formula, space group, case, method, remark, "theoretical direct gap Eg,dir [eV]", observed
ZrSn3S4Se4, P3m1, +2.4% biaxial strain in the (0001) plane, HSEsol, -, 1.394, -
SnSi2CO8, C2, -, DFT (LDA), -, 3.029, -
lithium hydride (LiH), Fm-3m, -, HSE03, -, 3.765, -
VNbO5, Pm, +1.6% biaxial strain in the (001) plane, GW (G0W0@PBEsol), -, 2.654, -
B20 cobalt monosilicide, P2_13, +2.4% biaxial strain in the (111) plane, B3LYP, "doubtful: the step to a band edge, which was taken from another method's bands, may not hold here", 0.600, -
LiBeP, P4/nmm, +0.5% biaxial strain in the (001) plane, DFT-PBE, -, 1.586, -
ZnHgSeTe, P3m1, -, B3LYP, -, 0.824, -
Sn2SSe3, -, two-dimensional crystal, HSE06@PBE, -, 1.565, -
aluminium nitride (AlN), P6_3/mmc, started as NiAs type, DFT-HSE06, -, 6.254, "AlN (F-43m): smallest direct gap = 5.93 eV (film, spectroscopic ellipsometry)"
Au4NF, P-43m, -, B3LYP, -, 1.104, -
SnSi5Ge6, Cm, +1% uniaxial strain along [010], GFN1-xTB (tight binding), -, 0.522, -
Na2Bi2S3Se, Imm2, "+1.6% uniaxial strain along [001], other dimensions held", DFT-PBE, "doubtful: the k-points may have missed a band edge, or a crossing of bands", 0.944, -
carbon (C), Fd-3m, +5.4% shear strain between [110] and [001], PBEsol0, -, 6.747, unstrained C (Fd-3m): smallest direct gap = 7.3 eV (ultraviolet reflectance with Kramers-Kronig analysis)
Al7As3PSb3, P1, -, HSE06+D3(BJ), -, 2.316, -
Mg4As2O9, P-3c1, -3.6% biaxial strain in the (0001) plane, HSE06+D3(BJ), -, 5.288, -
HgZnS2, P3m1, -, PBE0@PBE, -, 1.950, -